rVV10 gives NbSn3S8 [P-3m1] (at 2 GPa) (remark: without LO-TO splitting) an ω_max(Γ) of 330 cm⁻¹.

CHGNet 0.3.0+D3(BJ) (machine-learned potential) predicts that YInO3 [Pnma] (+3% biaxial strain in the (001) plane, other dimensions held) (remark: without LO-TO splitting) has an ω_max(Γ) of 555 cm⁻¹. Experimentally, unstrained YInO3 (P63cm) has a highest zone-centre phonon of 611 cm⁻¹ (powder, 295 K, Raman).

HSE06 hybrid DFT predicts that HfCuGe [P63mc] (on the lattice of HfCuSn) (remark: without LO-TO splitting) has an ω_max(Γ) of 170 cm⁻¹.

DFT (PBEsol) gives Au4Ba2GaIn2Zn [C222, #21] (remark: without LO-TO splitting) an ω_max(Γ) of 157 cm⁻¹.

DFT (PBEsol) predicts that AuNNbZr2 [P4/mmm, #123] (remark: without LO-TO splitting) has an ω_max(Γ) of 678 cm⁻¹.

DFT (PBEsol) predicts that Mg2SeTe [P3m1, #156] (under 4.5 GPa pressure) (remark: without LO-TO splitting) has an ω_max(Γ) of 327 cm⁻¹.

PET-OMat-S (machine-learned potential) predicts that CaScAu2Pb2 [P-3m1] (remark: without LO-TO splitting) has an ω_max(Γ) of 177 cm⁻¹.

r2SCAN meta-GGA predicts that Al2GaIn3Sb6 [Pmm2, #25] (remark: without LO-TO splitting) has an ω_max(Γ) of 307 cm⁻¹.

r2SCAN meta-GGA gives epsilon-NTa [P-62m, #189] (under 6 GPa pressure) (remark: without LO-TO splitting) an ω_max(Γ) of 719 cm⁻¹.

vdW-DF3-opt1 gives Te [P3121] (remark: doubtful: it relaxed to a cell whose proportions differ from the given one's by over 8%; without LO-TO splitting) an ω_max(Γ) of 125 cm⁻¹. When it is measured, the highest zone-centre phonon is 141.1 cm⁻¹ (hexagonal (trigonal) tellurium, Raman).

DFT (PBEsol) predicts that B2C2Mg [Pnnm, #58] (under 10 GPa pressure) (remark: without LO-TO splitting) has an ω_max(Γ) of 1198 cm⁻¹.

SevenNet-l3i5 (machine-learned potential) gives B3CNi8 [P422, #89] (remark: without LO-TO splitting) an ω_max(Γ) of 538 cm⁻¹.